Calculated properties

Within r2SCAN meta-GGA, a nanosheet of 4Hc-TaSe2 (4L) is found to have a N(E) within ~0.2 eV of EF of 0.747 states/eV per atom.

Within DFT (PBEsol), the (010) surface of Ga2AlPAs2 (Imm2) (8.0 Å film) is found to have an IP of 5.20 eV.

anatase TiO2 (I41/amd) was studied in r2SCAN meta-GGA, where its Voigt–Reuss–Hill shear modulus equals 61.99 GPa, its E_VRH equals 168.5 GPa, its C11 equals 364.9 GPa, its C12 equals 158.5 GPa, its C13 equals 153.4 GPa and its C33 equals 210.6 GPa. Measurements on TiO2 (phase not stated) find a shear modulus of 113.54 GPa (single crystal, 298 K) and a Young's modulus of 283 GPa (298 K, isotropic average from single-crystal elastic constants).

Sr2TiSnO6 (Fm-3m) was studied in r2SCAN meta-GGA (remark: doubtful), where its average electron effective mass equals 3.17 m_0.

Within r2SCAN meta-GGA, niobium on the titanium site in TiMoSe4 (P-6m2) (11.1% Nb-doped) is found to have a N(E) within ~0.4 eV of EF of 0.290 states/eV per atom.

Within MACE-MPA-0 (machine-learned potential), SrCaCd2 (Fm-3m) is found to have a Voigt–Reuss–Hill shear modulus of 16.10 GPa, an E_VRH of 39.97 GPa, a highest zone-center phonon frequency of the computed cell of 132.4 1/cm, a ΔH_mix relative to SrCd (Pm-3m) and CaCd (Pm-3m) of 11.76 meV/atom, a Voigt-Reuss-Hill Poisson ratio ν_VRH of 0.241 and a polycrystalline longitudinal sound velocity of 3.181 km s⁻¹.

The (001) surface of Ta2NbGe4Si2 (C222) (20.0 Å film) was studied in r2SCAN meta-GGA, where its N(E) within ~0.2 eV of EF equals 0.546 states/eV per atom.

Sr4Hf2ZrTiO12 (P4/m) was studied in DFT (PBEsol) (remark: doubtful), where its average electron effective mass equals 0.74 m_0.

TaSiC2 (10-10) (P63mc) (8.3 Å thick film) was studied in DFT (PBE), where its WF equals 4.03 eV.

Within DFT (PBEsol), a neutral vacancy on the silicon sublattice (next to 2 Co and 2 Ni) in Co3NiSi8 (Cmmm) (calculated in a cell of 24 atoms) is found to have an average nearest-neighbor outward relaxation at the defect site of 0.007 Å and a largest atomic shift in the host crystal of 0.033 Å.

Within RPBE, cubic CsCdCl3 (Pm-3m) is found to have a Voigt–Reuss–Hill shear modulus of 13.20 GPa, an E_VRH of 34.26 GPa, a C11 of 51.33 GPa, a C12 of 16.66 GPa, a C44 of 10.99 GPa and a Voigt-Reuss-Hill Poisson ratio ν_VRH of 0.298.

Within HSE06@PBE, a nanosheet of BiSbS3 (Cm) (3L) is found to have a calculated energy gap of 1.25 eV.

Within DFT (PBEsol), a (111) slab of NiSi2 (≈9 Å thick, Si → V substitution at the outermost Si sites) is found to have a N(E) within ~0.2 eV of EF of 0.734 states/eV per atom, an electron spin polarization in an energy window around EF of 71.85 % and a maximum spin magnetic moment on a single atom of 1.070 Bohr magnetons.

Li2MgZrO4 (I-4m2) was studied in r2SCAN meta-GGA, where its cell parameter a equals 4.209 Å, its cell length c equals 8.956 Å, its ρ_calc equals 4.049 g/cm3, its average nearest-neighbor distance equals 2.095 Å and its shortest interatomic distance equals 2.072 Å.

Within DFT (PBEsol), MgCd2SeTe2 (010) (Cm) (11.2 Å thick film) is found to have an IP of 5.60 eV.

A neutral Nb vacancy in TaNb2N3 (P-6m2) (24-atom cell, from the pure elements) was studied in PET-MAD-S 1.6 (machine-learned potential), where its formation enthalpy equals 2.98 eV.

Within DFT (PBE), rock-salt InN (remark: doubtful: so small a gap may close between the k-points) is found to have a calculated energy gap of 0.05 eV. Experimentally, InN (P63mc) has a band gap of 0.7 eV (photoluminescence).

Within vdW-DF2, niobium on the tin site (next to 6 S) in TiSn2S2Se4 (P3m1) (12.5% Nb-doped) is found to have a calculated HOMO-LUMO energy gap ΔEHL of 0.000 eV.

Within DFT (PBE), SnGeSi6O16 (C2) is found to have an average electron effective mass of 0.87 m_0.

Within MACE-MPA-0 (machine-learned potential), Li2ScTa (Pmm2) is found to have a formation energy of 0.36 eV/atom.

The (11-20) surface of In3As2Sb (P3m1) (8.8 Å film) was studied in DFT (PBE), where its electron affinity (EA) equals 3.96 eV.

rock-salt PbS was studied in DFT-LDA, where its calculated Eg (direct) equals 0.165 eV. In experiments on it, the smallest direct gap is 0.41 eV (rocksalt, 300 K, direct).

Y2Bi2Se3Te3 (Cm) was studied in r²SCAN+rVV10, where its directionally averaged hole effective mass (harmonic mean) equals 0.345 m_0.

A sheet of beta-InSe (P63/mmc) (2 layers) was studied in PBE0@PBE, where its calculated Eg (direct) equals 2.338 eV. Experiment gives bulk InSe (P63/mmc) a band gap of 1.27 eV (300 K, optical absorption).